Within r²SCAN+rVV10, RbCu$_{3}$Se$_{2}$ [C2, No. 5] is found to have a magnetic moment of 0.00 μB/atom.

LaBi$_{2}$Te$_{4}$I [R3m, No. 160] was studied in optB86b-vdW, where its magnetic moment equals 0.00 μB/atom.

Zr2O3 [P42/nmc] was studied in DFT (r2SCAN), where its magnetic moment equals 0.00 μB/atom.

CaCdZnSb$_{2}$ [P3m1, No. 156] (temperature: 300) was studied in Boltzmann equation in r²SCAN, where its mean κ$_{lat}$ at room temperature obtained by solving the phonon Boltzmann equation with r2SCAN force constants equals 1.25 W/m-K, its lattice contribution to the thermal conductivity along the least conducting axis at room temperature, calculated by solving the BTE with the r²SCAN functional equals 0.61 W/m-K, its κ$_{L}$ anisotropy (max/min) at room temperature from the r²SCAN phonon BTE equals 2.56, its mean fractional phonon linewidth at room temperature from r²SCAN Boltzmann transport calculations equals 6.63 % and its wave-like tunneling fraction of the lattice thermal conductivity at room temperature from the Boltzmann transport equation with r2SCAN equals 13.27 %.

NaBaH3 [Pnma] was studied in hybrid DFT (HSE06), where its calculated minimum vertical gap between the valence and conduction bands equals 3.73 eV, its density ρ equals 3.26 g cm⁻³ and its E$_{compound}$ − E$_{competing}$ phases equals 26 meV per atom.

LaCuO$_{3}$ [Cmce, No. 64] (spin-paired calculation) was studied in r²SCAN+U, where its density ρ equals 5.96 g cm⁻³.

Within r²SCAN+rVV10, the (11-20) surface of LiGa3SnP4 [P63mc] is found to have a valence band maximum below the vacuum level of 5.00 eV.

YAg$_{3}$Se$_{3}$ [R$\bar{3}$, No. 148] (carriers: electrons) was studied in full matrix elements in PBEsol, on HSE06's bands, where its full-matrix-element electron mobility equals 380 cm² V⁻¹ s⁻¹.

Within r²SCAN+rVV10, a CuIn$_{5}$Te$_{8}$(103) slab [I$\bar{4}$m2, No. 119] (remark: perhaps lowered by a distortion) is found to have a surface energy of 0.53 J/m^2.

Within DFT (r2SCAN), tungsten(VI) oxide [P3, No. 143] is found to have a shear modulus μ of 49 GPa and an E of 115 GPa.

SrCo$_{2}$Ga$_{3}$Al$_{6}$ [P6/mmm, No. 191] was studied in DFT (r2SCAN), where its shear modulus μ equals 62 GPa and its E equals 153 GPa.

Within r²SCAN+U, FeMoO₃ [C2/m] is found to have a shear modulus μ of 51 GPa and an E of 137 GPa.

As measured, Ga (C2/c) has a volume of 18.54 Å³/atom (248 K, diffraction). beta-gallium was studied in DFT (r2SCAN), where its volume per atom equals 18.1 Å^3/atom.

Cs$_{2}$Hf$_{2}$Ge$_{3}$Ta$_{2}$O$_{16}$ [Cmm2, No. 35] was studied in r²SCANh, where its static dielectric constant equals 7.0.

ordered Mg$_{0.5}$Zn$_{0.5}$S [R3m, No. 160] was studied in DFT (r2SCAN), where its ΔH$_{f}$ equals -1.29 eV/atom.

Within hybrid DFT (HSE06), alpha-magnesium antimonide is found to have a calculated minimum vertical gap between the valence and conduction bands of 1.82 eV.

ordered Mg$_{0.75}$Cd$_{0.25}$Se$_{0.125}$S$_{0.875}$ [I4/mmm, No. 139] was studied in Boltzmann equation in r²SCAN, where its r2SCAN anisotropy ratio (max/min) of the lattice thermal conductivity κ$_{L}$ at room temperature equals 1.1, its lowest directional κ$_{L}$ at room temperature (r2SCAN) equals 4.16 W/m-K, its mean phonon Γ/ω (r2SCAN, 300 K) equals 3.4 % and its mean κ$_{lat}$ at room temperature obtained by solving the phonon Boltzmann equation with r2SCAN force constants equals 4.33 W/m-K.

Within r²SCAN+rVV10, a LiScPt(110) slab [Cmcm, No. 63] is found to have a vacuum work function of 2.75 eV.

Within r²SCAN+U, K$_{3}$Li$_{2}$Cu$_{3}$Ti$_{4}$O$_{12}$ [C2/m, No. 12] is found to have a calculated minimum vertical gap between the valence and conduction bands of 2.19 eV.

CoCuBe$_{4}$ [F$\bar{4}$3m, No. 216] was studied in DFT-PBEsol, where its magnetic moment equals 0.00 μB/atom.

Rh$_{2}$Zn [Immm, No. 71] was studied in DFT (r2SCAN), where its spin polarization of the current (negative for minority spin) equals 13 %, its minimum plasma frequency over all directions equals 3.58 eV, its largest plasma energy ħω_p along any direction equals 6.15 eV, its resistivity × mean free path (ρλ) equals 9.0 10⁻¹⁶ Ω m², its resistivity times electron mean free path along the axis where the product is smallest equals 5.9 10⁻¹⁶ Ω m² and its highest ρλ among the transport axes equals 14.3 10⁻¹⁶ Ω m².

TiNbN$_{2}$ [P6$_{3}$/mmc, No. 194] was studied in DFT-PBEsol, where its density ρ equals 7.09 g cm⁻³, its E$_{compound}$ − E$_{competing}$ phases equals 26 meV per atom and its density of states at the Fermi energy equals 0.62 per eV per atom.

MgNi4As2 [P42/mnm] was studied in DFT (r2SCAN), where its shear modulus μ equals 42 GPa and its E equals 116 GPa.

Within DFT (r2SCAN), CdAu$_{2}$SnSe$_{4}$ [C2/c, No. 15] is found to have a ΔH$_{f}$ of -0.30 eV/atom.